- CdHgZnTe3 in P3m1: DFT (PBE) bulk modulus 37 GPa
- rhombohedral FeLuNiO$_4$ in R3m, (0001)-plane biaxial strain: +3.6%, cell clamped out of plane: DFT (PBE) mean distance to the nearest neighbour 2.022 Å, shortest distance from Ni to its first shell of neighbours 1.982 Å, longest distance from Ni to its first shell of neighbours 2.089 Å
- SbScSnTe$_4$, two-dimensional crystal: DFT (PBEsol) electron effective mass 0.19 electron masses
- mullite-type Al$_4$Bi$_2$O$_9$, under biaxial strain of -2.25% in the (001) plane: DFT (PBEsol) lattice constant a 7.519 Å, lattice constant b 7.968 Å, lattice constant c 5.786 Å, density 6.418 g/cm³, mean distance to the nearest neighbour 1.851 Å, shortest distance from O to its first shell of neighbours 1.736 Å; vs experiment: Al4Bi2O9 (Pbam): a = 7.712, b = 8.112, c = 5.708 Å (diffraction, on the paper's own axes); unstrained Al4Bi2O9 (Pbam): density 6.12 g/cm³
- O$_2$V(R), under biaxial strain of +1.6% in the (001) plane: DFT (PBEsol) magnetic moment 0.3 μB per atom
- cubic HfO$_2$: HSE06@PBE calculated band gap 5.5 eV; vs experiment: HfO2 (amorphous): band gap 5.7 eV (electron energy loss spectroscopy)
- rhombohedral Ge$_3$N$_8$Sn$_3$ in R$\bar{3}$m, under biaxial strain of -2% in the (11$\bar{2}$0) plane: rSCAN calculated band gap 1.0 eV
- YLuSi2O7 in C2, +1.6% uniaxial strain along [001], other dimensions held: DFT (r2SCAN) (remark: doubtful) hole mass (harmonic mean over directions) 2.758 m_e
- triclinic LaN$_2$Y in P$\bar{1}$: PET-OMAD-S (machine-learned potential) volume 16 Å³ per atom
- rhombohedral F$_2$HfO$_2$Sr in R3m: DFT (PBEsol) calculated smallest direct gap 4.522 eV
- SrCaZr2O6 in Imm2: revPBE electron effective mass 0.74 electron masses
- tetragonal CuGaO$_2$ in P4mm: optB88-vdW (remark: doubtful: it includes the strain energy of another functional's geometry) formation energy -0.9 eV per atom